{"compound": "LaMgPd", "space_group": "P-62m", "method": "RPBE", "remark": "−2.69 eV on another face", "adsorption energy of O by RPBE [eV]": -2.92}
{"compound": "BiPdS", "space_group": "P213", "system": "(110) surface", "method": "RPBE", "surface energy [J/m2]": 0.4}
{"compound": "Ni2NbBO6", "space_group": "Pnma", "system": "ion: Cu, by: interstitial, directions: 1", "method": "a learned potential (on structures that it relaxed and DFT didn't)", "migration barrier for interstitial Cu along the easiest path, by a learned potential [eV]": 0.927}
{"compound": "ordered In0.875Al0.125Sb", "space_group": "F-43m", "system": "(110) slab", "method": "RPBE", "remark": "relaxed again to a volume 9% larger than its try's", "adsorption energy of O by RPBE [eV]": -0.15, "adsorption energy of CO by RPBE [eV]": -0.42, "adsorption energy of O less that of CO by RPBE [eV]": 0.26}
{"compound": "Ta2Be3", "space_group": "P-3m1", "system": "(01-12) slab", "method": "r²SCAN", "surface energy [J/m2]": 2.7}
{"compound": "HfGa", "space_group": "Pbcm", "system": "(101) slab", "method": "r²SCAN", "surface energy [J/m2]": 1.8}
{"compound": "M-type GdTaO4", "space_group": "C2/c", "method": "HSE06", "remark": "the magnetic order is undecided", "largest atomic moment [μB]": 6.88, "magnetisation [T]": 0.00, "lead of parallel spins over the best other order [meV per magnetic atom]": -1, "expt.": "saturation moment per atom 1.147 μB (powder, saturating magnetisation at 2 K and 9 T)"}
{"compound": "Rb2KYF6", "space_group": "P2_1/c", "method": "r2SCAN+U, at the ground state's structure", "estimated depth of Ce³⁺'s 5d level below the conduction band [eV]": 0.45}
{"compound": "AgZn2InS4", "space_group": "I-42m", "method": "r²SCAN", "bulk modulus [GPa]": 69}
{"compound": "Er2Rh3Ga5", "space_group": "Ibam", "system": "(110) slab", "method": "r²SCAN", "work function [eV]": 4.1}
{"compound": "V3Si2O8", "space_group": "P2_1/c", "system": "(101) slab", "method": "r²SCAN", "surface energy [J/m2]": 1.1}
{"compound": "Mn3Ge5Br16", "space_group": "Cm", "method": "r²SCAN", "remark": "the magnetic order is undecided", "largest atomic moment [μB]": 4.50, "magnetisation [T]": 0.08, "lead of parallel spins over the best other order [meV per magnetic atom]": -3}
{"compound": "Ba10Bi4O3", "space_group": "I4/mmm", "method": "r2SCAN+rVV10", "shear modulus [GPa]": 21, "Young's modulus [GPa]": 53}
{"compound": "MgGa2SnN4", "space_group": "I-42m", "method": "r2SCAN+rVV10", "remark": "no self-trapped carrier was found", "hole self-trapping energy [eV]": 0.00}
{"compound": "Sr2ZnSn3", "space_group": "P6_3/mmc", "system": "(0001) slab", "method": "r²SCAN", "surface energy [J/m2]": 0.8}
{"compound": "chalcopyrite copper aluminum diselenide", "method": "HSE06", "calculated least direct gap [eV]": 2.33, "calculated band gap with spin-orbit coupling [eV]": 2.28, "expt.": "band gap 2.71 eV (chalcopyrite), band gap 2.65 eV (chalcopyrite, 110 K)"}
{"compound": "HgZn7Ge8Te8O48", "space_group": "P312", "method": "r2SCANh", "net moment [μB/atom]": 0.0}
{"compound": "BeZnGe2As4", "space_group": "I-42m", "method": "r2SCAN+rVV10", "elongation of the equilibrium shape": 1.02, "flatness of the equilibrium shape": 1, "share of the equilibrium shape on its main form of face [%]": 48, "mean surface energy of the equilibrium shape [J/m²]": 0.971, "formation energy of a 5 nm particle [eV per atom]": -0.056, "sphericity of the equilibrium shape": 0.95}
{"compound": "Mg3TeO6 (magnesium orthotellurate)", "space_group": "R-3", "method": "r²SCAN", "volume [Å³/atom]": 11}
{"compound": "FeBe16Sn7Ge8As32", "space_group": "P-4", "method": "r²SCAN", "volume [Å³/atom]": 21}
{"compound": "Mn2CrSbO6", "space_group": "P21/c", "method": "r2SCAN+U+rVV10", "calculated band gap [eV]": 2.4}
{"compound": "SrZrGe2O7", "space_group": "C2", "method": "r2SCAN+rVV10", "volume [Å³/atom]": 14}
{"compound": "Hf2Pd2In", "space_group": "P4/mbm", "system": "(111) slab", "method": "r²SCAN", "work function [eV]": 4.0}
{"compound": "Na2PdS2", "space_group": "Cmc21", "method": "r²SCAN", "volume [Å³/atom]": 20}
{"compound": "Zr8CN2", "space_group": "C2/m", "method": "r²SCAN", "density [g/cm³]": 6.45, "energy above competing phases [meV/atom]": 80, "cohesive energy [eV/atom]": 6.58, "states at Fermi level [per eV per atom]": 0.42}
{"compound": "LaNb2O6", "space_group": "P-1", "method": "r²SCAN", "shear modulus [GPa]": 48, "Young's modulus [GPa]": 128}
{"compound": "CaNbN2", "space_group": "R-3m", "method": "r²SCAN", "density [g/cm³]": 5.53, "energy above competing phases [meV/atom]": 19, "cohesive energy [eV/atom]": 5.90, "states at Fermi level [per eV per atom]": 0.41}
{"compound": "Ti3Ta2B6", "space_group": "Cmmm", "method": "r²SCAN", "energy of formation [eV/atom]": -1.0}
{"compound": "La3Al2Sn2", "space_group": "Immm", "method": "r²SCAN", "calculated band gap [eV]": 0.0}
{"compound": "TiMn3", "space_group": "Cm", "system": "(110) slab", "method": "RPBE", "adsorption energy of whole N2 in RPBE [eV]": -1.95}
{"compound": "Sc16W16PN47", "space_group": "P1", "method": "r2SCANh", "calculated band gap [eV]": 1.6}
{"compound": "HgS2", "space_group": "Pa-3", "method": "HSE06", "calculated band gap [eV]": 0.7}